Computed values

Formula & Symmetry & System & Theory & Remark & top zone-centre optical mode [cm^-1] & experiment \\
\hline
LaYScBiO$_6$ & Pm & - & MACE-MPA-0 (machine-learned potential) & without LO-TO splitting & 583 & - \\
MgZnSbI & P3m1 & - & DFT (LDA) & without LO-TO splitting & 316 & - \\
BaAlGe & P-6m2 & - & PBEsol+D3(BJ) & without LO-TO splitting & 357 & - \\
Ga$_4$AlP$_5$ & R3m & - & PET-OMat-S+D3(BJ) (machine-learned potential) & without LO-TO splitting & 458 & - \\
wurtzite AlP & P63mc & - & PBE+D3 & without LO-TO splitting & 435 & - \\
rhombohedral barium titanate & R3m & ε$_{biax}$ = +2.4% in the (0001) plane & PET-OMat-S+D3(BJ) (machine-learned potential) & without LO-TO splitting & 526 & unstrained BaTiO3 (R3m): highest zone-centre phonon = 522 cm⁻¹ (single crystal, Raman scattering) \\
Sr2CaO3 & P-3m1 & +2.4% biaxial strain in the (0001) plane, other dimensions held & DFT-PBE & without LO-TO splitting & 428 & - \\
ordered In$_{0.5}$Ga$_{0.5}$AlSe$_3$ & R3, rhombohedral & - & MACE-MPA-0+D3(BJ) (machine-learned potential) & without LO-TO splitting & 277 & - \\
Ta2Ti2Si3Ge & Pm & - & PET-OMat-S (machine-learned potential) & without LO-TO splitting & 393 & - \\
CuZrH$_6$ & R$\bar{3}$m & - & PET-MAD-S 1.6 (machine-learned potential) & without LO-TO splitting & 1380 & - \\
ScPb$_2$BiO$_6$ & Amm2 & - & DFT-PBEsol & without LO-TO splitting & 638 & - \\
barium peroxide & I4/mmm & constrained to the SrO$_2$ lattice & DFT-PBE & without LO-TO splitting & 888 & unstrained BaO2 (I4/mmm): highest zone-centre phonon = 843 cm⁻¹ (powder, Raman) \\
CdAl$_2$HfO$_6$ & P$\bar{3}$m1 & ε$_{biax}$ = +1.5% in the (0001) plane & DFT-PBE & without LO-TO splitting & 915 & - \\
cubic molybdenum monocarbide & - & - & DFT-PBE & without LO-TO splitting & 373 & - \\
Al5PAs4 & R3m & +1% biaxial strain in the (0001) plane & DFT-PBEsol & without LO-TO splitting & 430 & - \\
tetragonal ZrOS & P4/nmm & -0.75% biaxial strain in the (001) plane & DFT-PBE & without LO-TO splitting & 560 & - \\
Fe4CoNi3 & I4/mmm & - & MEAM (force field) & without LO-TO splitting & 306 & - \\
Nb$_3$ZrO$_8$ & Cmmm & - & SevenNet-l3i5 (machine-learned potential) & without LO-TO splitting & 558 & - \\
Ta3Nb4VN8 & Cm & - & SevenNet-l3i5 (machine-learned potential) & without LO-TO splitting & 647 & - \\
zincblende cadmium telluride & F$\bar{4}$3m & [111] axis strained by +1%, remaining dimensions unchanged & DFT-PBEsol & without LO-TO splitting & 139 & unstrained CdTe (F-43m): highest zone-centre phonon = 141 cm⁻¹ (Raman scattering) \\
arsenic triselenide & - & 2D slab & DFT-PBEsol & without LO-TO splitting & 289 & - \\
open-framework silicon (Si24) & - & - & PET-OMAD-S (machine-learned potential) & without LO-TO splitting & 520 & Si (diamond cubic, Fd-3m): highest zone-centre phonon = 520.4 cm⁻¹ (Raman spectroscopy) \\
RbYOTe & Pmm2 & - & DFT-PBE & without LO-TO splitting & 372 & - \\
In2GaPAs2 & Imm2 & - & PET-OMat-S (machine-learned potential) & without LO-TO splitting & 305 & - \\
ZrHf$_2$SSe$_5$ & P3m1 & [0001] axis strained by +1%, remaining dimensions unchanged & rVV10 & without LO-TO splitting & 286 & - \\
In$_2$Ga$_3$P$_4$As & Imm2 & - & PET-OMat-S+D3(BJ) (machine-learned potential) & without LO-TO splitting & 360 & - \\
chalcopyrite silver indium selenide & I$\bar{4}$2d & - & MACE-MPA-0 (machine-learned potential) & without LO-TO splitting & 189 & highest zone-centre phonon = 219 cm⁻¹ (single crystal, polarised far-infrared reflectivity at room temperature) \\
SnSi3 & P3m1 & -1.6% uniaxial strain along [11-20] & DFT (LDA) & without LO-TO splitting & 463 & - \\
ZrGeTe & P4/nmm & +2.4% [001] uniaxial strain & PET-OMat-S+D3(BJ) (machine-learned potential) & without LO-TO splitting & 233 & - \\
InAlPAs & R3m & - & PBE+D3 & without LO-TO splitting & 372 & - \\
gamma titanium aluminide & - & -1% [100] uniaxial strain & DFT-PBEsol & without LO-TO splitting & 310 & - \\
WZ aluminum arsenide & - & constrained to the GaAs lattice & DFT-PBE & without LO-TO splitting & 343 & unstrained AlAs (zinc blende, F-43m): highest zone-centre phonon = 363 cm⁻¹ (Raman) \\